Simulation summary

B11 TiAu [P4/nmm] by PET-OMat-S (machine-learned potential) → volume 17.1 Å³ per atom [expt.: TiAu (Pm-3m): volume = 17.23 Å³/atom (diffraction)]
NbMo2S2Se4 [Cm] by rVV10 → volume 20.8 Å³ per atom
CoAgCu [P2/m] by r²SCAN → volume 13.4 Å³ per atom
Rb4Al3InBi4H4 [P3m1] by r²SCAN → volume 28.9 Å³ per atom